How well do first-principles methods describe GdScS3 (Pnma)?

Band gap: calculated: PBE0 3.52 eV; DFT-PBE 1.24 eV; LAK 2.43 eV; DFT (r2SCAN) 2.09 eV; HSE06+D3 2.71 eV; DFT-PBEsol 1.13 eV; TASK, on the r²SCAN structure 2.62 eV; revPBE 1.23 eV; CAM-B3LYP, on the r²SCAN structure 5.57 eV; DFT (LDA) 1.06 eV; HSEsol 2.68 eV; LC-ωPBE, on the r²SCAN structure 7.60 eV; RPBE 1.23 eV; PBE0, on the r²SCAN structure 3.50 eV | measured: 2.1 eV (optical band gap)
Volume: calculated: revPBE 22.24 Å³/atom; r²SCAN+rVV10 21.3 Å³/atom; DFT-PBEsol 20.71 Å³/atom; hybrid DFT (HSE06) 21.53 Å³/atom; PBE0 21.52 Å³/atom; RPBE 22.45 Å³/atom; optB88-vdW 21.5 Å³/atom; DFT (LDA) 20.1 Å³/atom; vdW-DF3-opt2 21.09 Å³/atom; DFT (r2SCAN) 21.57 Å³/atom; vdW-DF-cx 20.89 Å³/atom; DFT-PBE 21.69 Å³/atom; BEEF-vdW 22.02 Å³/atom; rVV10 21.86 Å³/atom | measured: 21.24 Å³/atom (diffraction)